Calculated properties

Calculations on orthorhombic CoPS (Pmn2<sub>1</sub>) with r2SCAN yield an average volume per atom of 13 Å^3/atom.
Calculations on orthorhombic ZnPt(CN)<sub>4</sub> (Cccm) with r2SCAN yield a ρ of 3.34 g/cm^3, a formation energy ΔE<sub>cp</sub> relative to the most competing phases of 242 meV/atom and a crystal binding energy relative to isolated atoms of 5.57 eV atom⁻¹.
Calculations on monoclinic PdBr<sub>2</sub> (P2<sub>1</sub>/c) with rev-vdW-DF2 yield an average volume per atom of 26 Å^3/atom. When PdBr2 (C2/c) is measured, the volume is 27.39 Å³/atom (diffraction).
With PBE, we obtain for BiRhO (P4/nmm) a total magnetic moment per atom of 0.0 μ_B/atom.
With PBEsol, we obtain for La3CuIn5 (P-62m) a total magnetic moment per atom of 0.0 μ_B/atom.
Calculations on cubic SrCaPt (F-43m) with PBEsol yield a ρ of 6.04 g/cm^3 and a total DOS at the Fermi energy of 0.17 per eV per atom.
Calculations on LuYS3 (Pnma) with r2SCAN yield a computed Kane energy parameter of the lowest vertical band-to-band transition of 0.00 eV.
With r2SCAN, we obtain for cubic TaVRe<sub>2</sub> (Fm-3m) a ρ<sub>ph</sub>(300 K) along the best-conducting direction (r2SCAN) of 11.83 μΩ-cm, a maximum-to-minimum directional resistivity ratio from the r²SCAN functional of 1, an electrical resistivity due to phonon scattering at 77 K, calculated with Ziman's formula and the r2SCAN functional of 1.45 μΩ-cm, a phonon-limited (1/ρ)(dρ/dT) at room temperature from r2SCAN of 0.377 % per K, a Drude relaxation time at room temperature (r2SCAN) of 29.0 fs and an unscreened plasma frequency ω<sub>p</sub> from the r²SCAN functional of 3.78 eV.